First-principles data

## Cd2Hg2ZnTe5 [Imm2]
DFT (LDA) results
me*: 0.03 m_e

## Ge₂BiSbSe₆ [R3]
r2SCAN+D3(BJ) results
me*: 0.14 m_e

## Ag₃K₂RbSb₂ [R-3m]
DFT-PBEsol results
me*: 0.23 m_e

## ordered GaTe₀.₅S₂.₅ [P1]
DFT (r2SCAN) results
me*: 0.88 m_e

## SrCa2O3 [P-3m1]
DFT-PBEsol results
me*: 0.53 m_e

## GaCd₂LiTe₄ [I-42m]
optB88-vdW results
me*: 0.12 m_e

## SnPbSc₂O₆ [R-3]
DFT-PBEsol results
me*: 0.88 m_e

## ordered In₀.₈Al₀.₂P [I-4]
AK13 results
me*: 0.18 m_e

## Na4AuCl3 [Pm-3m]
EV93 results
me*: 0.52 m_e

## VAgMgO₄ [I-4]
MN15-L results
me*: 0.87 m_e

## HfNa₂BrI₅ [I4mm]
r2SCAN+SOC results
remark: doubtful
me*: 1.21 m_e

## Sr4AsBiO [I4mm]
DFT-PBEsol results
me*: 0.22 m_e

## ordered NaInSi₀.₅Ge₁.₅O₆ [P1]
DFT (LDA) results
me*: 0.34 m_e

## Cu₂YLaO₄ [P-3m1]
DFT-PBEsol results
me*: 0.85 m_e

## Bi2O2Se [Immm]
DFT (LDA) results
me*: 0.29 m_e
experiment: Bi2O2Se (body-centred tetragonal, I4/mmm): electron mass 0.14 m_e (single crystal, in the basal plane, 10 K, ARPES)

## HfPtS3Te [P3m1]
HSE06+D3(BJ) results
me*: 0.56 m_e